Computed values

Compound	Symmetry	Functional	Remark	Volume [A^3/atom]	expt.
ordered TaWSe3.5Te0.5	Cm, monoclinic	LDA	-	20.6	-
cubic NbC	-	PBEsol	-	11.0	volume = 11.16 Å³/atom (diffraction)
Ni2LaGe2	I4/mmm, tetragonal	PBEsol	-	16.9	-
Cu3InO2	R-3m, rhombohedral	MACE-MPA-0 (machine-learned potential)	doubtful: it relaxed to a cell whose proportions differ from the given one's by over 8%	16.0	-
ordered Mg0.75Zn0.25S	Cm, monoclinic	PBEsol	-	21.7	-
ZrTiTe4	P2/m	PBE+D3(BJ)	-	26.5	-
InMo	Pm-3m	PET-OMat-S (machine-learned potential)	-	18.2	-
In3Lu	Pm-3m, cubic	PET-OMAD-S (machine-learned potential)	-	23.2	volume = 23.59 Å³/atom (diffraction)